Computed values

Calculations on BaHfN2 (I-42d) with r2SCAN meta-GGA yield a calculated energy gap of 2.7 eV. When BaHfN2 (P4/nmm) is measured, the band gap is 2.17 eV (polycrystal, optical absorption edge).

With HSE06 hybrid DFT, we obtain for CsSnSbBr6 (P312) a calculated energy gap of 3.2 eV.